DFT results

In the lab, Ti3Ir (Pm-3n) shows a = 5.009 Å (A15). According to r2SCAN, A15 Ti3Ir has a unit-cell parameter a of 4.999 Å. According to r2SCAN, N-site O (ON) in tetragonal calcium cobalt nickel nitride Ca2CoNiN2 (P42/mnm, tetragonal) (substitution level 1/8) has a unit-cell parameter a of 5.020 Å, a lattice parameter c of 6.997 Å, an average distance from the dopant site to its 2 nearest neighbors of 1.827 Å and a relative change in mean atomic volume of -0.023 %. In the lab, TiAu4 (I4/m) shows a = 6.485, c = 4.002 Å (tI10). At the r2SCAN level, tetragonal intermetallic TiAu4 (I4/m, tetragonal) shows a unit-cell parameter a of 6.525 Å, a lattice parameter c of 3.981 Å, a ρ of 16.37 g/cm^3, an average nearest-neighbour interatomic distance of 2.809 Å and a smallest interatomic separation of 2.800 Å. At the r²SCAN+rVV10 level, monoclinic S2 Se6 Ta1 W3 (Pm, monoclinic) shows a unit-cell parameter a of 5.725 Å, a unit-cell parameter b of 3.305 Å and a lattice parameter c of 12.87 Å. At the r2SCAN level, orthorhombic manganese cobalt germanide MnCoGe (Cmcm, orthorhombic) shows a unit-cell parameter a of 4.067 Å, a unit-cell parameter b of 7.045 Å, a lattice parameter c of 5.332 Å, a ρ of 8.108 g/cm^3, an average nearest-neighbour interatomic distance of 2.454 Å and a mean bond length at the Mn site for 14-fold coordination of 2.695 Å. At the HSE06 level, Bi-site Pb (PbBi) (site 2 of 2) in rhombohedral strontium bismuth hafnium oxide SrBi2HfO6 (R3, rhombohedral) (substitution level 1/6) shows a unit-cell parameter a of 5.950 Å, a lattice parameter c of 15.46 Å, an average distance from the dopant site to its 6 nearest neighbors of 2.577 Å and a relative change in mean atomic volume of -0.312 %. At the r2SCAN level, monoclinic As3 In4 P1 (Pm, monoclinic) shows a unit-cell parameter a of 7.022 Å, a unit-cell parameter b of 4.271 Å and a lattice parameter c of 7.406 Å. At the r2SCAN level, orthorhombic titanium tungsten nitride Ti4WN5 (Fmmm, orthorhombic) (remark: doubtful: the k-mesh, or the interpolation on it, may be too coarse) shows a unit-cell parameter a of 4.266 Å and a unit-cell parameter b of 4.261 Å. According to r²SCAN+rVV10, a substitutional N atom (NC) in AA-stacked graphite (C) (substitution level 1/36) has a unit-cell parameter a of 2.453 Å, a lattice parameter c of 3.461 Å, an average distance from the dopant site to its 3 nearest neighbors of 1.409 Å and a relative change in mean atomic volume of -1.371 %. According to r²SCAN+D3(BJ), monoclinic In8 S3 Se3 Te2 (Cm, monoclinic) has a unit-cell parameter a of 17.12 Å, a unit-cell parameter b of 4.050 Å, a lattice parameter c of 13.97 Å, a ρ of 5.203 g/cm^3, an average nearest-neighbour interatomic distance of 2.628 Å and a conventional unit-cell parameter β of 96.76 degrees. According to r2SCAN, Ga substituting for Si in a sheet of InSiTe3 (1 in 6) has a unit-cell parameter a of 7.105 Å, a geometric thickness (center to center of the outermost atoms) of 3.855 Å, an average distance from the dopant site to its 4 nearest neighbors of 2.537 Å and a per-atom area change ΔA/A0 of -0.371 %. At the r2SCAN level, In-site vanadium in phi-AgIn2 (substitution level 1/16) shows a unit-cell parameter a of 6.852 Å, a lattice parameter c of 5.654 Å, an average distance from the dopant site to its 15 nearest neighbors of 3.301 Å and a relative change in mean atomic volume of -1.663 %. At the HSE06 level, Ga-site Pb (PbGa) in tetragonal AgGaS2 (substitution level 1/16) shows a unit-cell parameter a of 5.786 Å, a lattice parameter c of 10.57 Å, an average distance from the dopant site to its 4 nearest neighbors of 2.640 Å and a relative change in mean atomic volume of 1.631 %. At the HSE06 level, monoclinic Ga1 O3 Sb1 (Cm, monoclinic) shows a unit-cell parameter a of 5.355 Å, a unit-cell parameter b of 5.278 Å, a lattice parameter c of 4.691 Å, a ρ of 6.019 g/cm^3, an average nearest-neighbour interatomic distance of 1.911 Å and a mean bond length at the Sb site for 5-fold coordination of 2.295 Å. At the r2SCAN level, rhombohedral scandium indium telluride ScInTe2 (R3m, rhombohedral) shows a unit-cell parameter a of 4.201 Å, a lattice parameter c of 24.50 Å, a ρ of 5.520 g/cm^3, an average nearest-neighbour interatomic distance of 3.064 Å and a mean bond length at the Te site for 3-fold coordination of 2.952 Å. According to r²SCAN+D3(BJ), Hf3NbS8 (P-3m1) has a unit-cell parameter a of 3.569 Å and a lattice parameter c of 23.48 Å. Experiment gives Fe3Pt (Pm-3m) a = 3.87 Å (diffraction). According to PBEsol, L12-ordered Fe3Pt has a unit-cell parameter a of 3.673 Å. At the r2SCAN level, Cd-site Mo (MoCd) in chalcopyrite CdSiAs2 (I-42d, tetragonal) (substitution level 1/8) shows a unit-cell parameter a of 5.859 Å, a lattice parameter c of 11.08 Å, an average distance from the dopant site to its 4 nearest neighbors of 2.471 Å and a relative change in mean atomic volume of -0.929 %. According to r²SCAN+D3(BJ), Si substituting for Sb in PoSbI (C2/m) (1 in 12) has a unit-cell parameter a of 13.94 Å, a unit-cell parameter b of 4.317 Å, a lattice parameter c of 9.390 Å, an average distance from the dopant site to its 5 nearest neighbors of 2.897 Å and a relative change in mean atomic volume of -0.936 %. At the r2SCAN level, Bi substituting for Te in CaScCuS2Te (Cmcm) (1 in 6) shows a unit-cell parameter a of 3.801 Å, a unit-cell parameter b of 13.68 Å, a lattice parameter c of 10.53 Å, an average distance from the dopant site to its 2 nearest neighbors of 2.615 Å and a relative change in mean atomic volume of 0.771 %. At the r2SCAN level, O-site As (As_O) (1-fold site) in α-V2O5 (Pmmn, orthorhombic) (substitution level 1/20) shows a unit-cell parameter a of 3.565 Å, a unit-cell parameter b of 11.65 Å, a lattice parameter c of 4.403 Å, a mean separation between the doped site and its nearest neighbour (NN) of 1.721 Å and a relative change in mean atomic volume of 2.483 %. At the PBEsol level, tetragonal cobalt nickel antimonide CoNi6Sb (P4/mmm, tetragonal) shows a unit-cell parameter a of 3.596 Å and a lattice parameter c of 7.090 Å. At the r2SCAN level, orthorhombic molybdenum tungsten oxide MoW2O8 (Amm2, orthorhombic) shows a unit-cell parameter a of 3.780 Å, a unit-cell parameter b of 6.521 Å and a lattice parameter c of 10.17 Å. At the r2SCAN level, orthorhombic As1 Sc4 Se3 (Cmmm, orthorhombic) shows a unit-cell parameter a of 7.771 Å, a unit-cell parameter b of 10.96 Å, a lattice parameter c of 3.864 Å, a ρ of 4.961 g/cm^3, an average nearest-neighbour interatomic distance of 2.699 Å and a mean bond length at the Se site for 6-fold coordination of 2.767 Å. According to r2SCAN, a substitutional Fe atom (FeTi) in alpha-Ti (substitution level 1/36) has a unit-cell parameter a of 2.924 Å, a lattice parameter c of 4.636 Å, an average distance from the dopant site to its 12 nearest neighbors of 2.861 Å and a relative change in mean atomic volume of -0.838 %. At the r2SCAN level, Al-site Mn (MnAl) in Nb2AlC MAX phase (P63/mmc, hexagonal) (substitution level 1/8) shows a unit-cell parameter a of 3.104 Å, a lattice parameter c of 14.02 Å, an average distance from the dopant site to its 12 nearest neighbors of 3.003 Å and a relative change in mean atomic volume of 0.424 %. At the r2SCAN level, Zr2PtPd5 (Pbam) shows a unit-cell parameter a of 5.673 Å, a unit-cell parameter b of 11.35 Å and a lattice parameter c of 3.992 Å. At the r2SCAN level, Y-site Ta (TaY) in orthorhombic yttrium nickel germanide YNiGe (Pnma, orthorhombic) (substitution level 1/8) shows a unit-cell parameter a of 6.866 Å, a unit-cell parameter b of 4.186 Å, a lattice parameter c of 7.161 Å, an average distance from the dopant site to its 16 nearest neighbors of 3.071 Å and a relative change in mean atomic volume of -2.715 %. At the r²SCAN+rVV10 level, orthorhombic Mo3 S4 Te4 W1 (Pmm2, orthorhombic) shows a unit-cell parameter a of 3.349 Å, a unit-cell parameter b of 13.78 Å and a lattice parameter c of 5.784 Å. According to r2SCAN, Si-site In (InSi) in monoclinic Ge1 Si1 Zr3 (C2/m, monoclinic) (substitution level 1/6) has a unit-cell parameter a of 10.18 Å, a unit-cell parameter b of 10.24 Å, a lattice parameter c of 3.732 Å, an average distance from the dopant site to its 9 nearest neighbors of 2.882 Å and a relative change in mean atomic volume of 1.825 %. At the r2SCAN level, tetragonal intermetallic Y5Cu4Al (P4/mmm, tetragonal) shows a unit-cell parameter a of 3.480 Å, a lattice parameter c of 17.61 Å, a ρ of 5.652 g/cm^3, an average nearest-neighbour interatomic distance of 3.008 Å and a smallest interatomic separation of 2.987 Å. At the r2SCAN level, Te-site As (AsTe) (next to 2 Cd and 2 Zn) in monoclinic Cd1 Se1 Te2 Zn2 (Cm, monoclinic) (substitution level 1/12) shows a unit-cell parameter a of 14.31 Å, a unit-cell parameter b of 4.222 Å, a lattice parameter c of 6.156 Å, an average distance from the dopant site to its 4 nearest neighbors of 2.513 Å and a relative change in mean atomic volume of -1.515 %.